crystal; space group; method; average volume per atom [Å3/atom]; experiment
BaGaSn; P3m1; DFT (r2SCAN); 32; -
tetragonal GeAs; -; DFT (r2SCAN); 20; -
KLiO; Cmce; r²SCAN+U; 15; -
SrPdTl2; Cmcm; DFT (r2SCAN); 26; volume = 25.20 Å³/atom (273 K, diffraction)
Li3GaGeO5; Pna2_1; DFT (r2SCAN); 11; -
Mo3Tc2; R-3m; r²SCAN+rVV10; 15; -
KLi2Sb; Pmmn; hybrid DFT (HSE06); 27; -
BiVS2; P6_3/mmc; DFT (r2SCAN); 21; -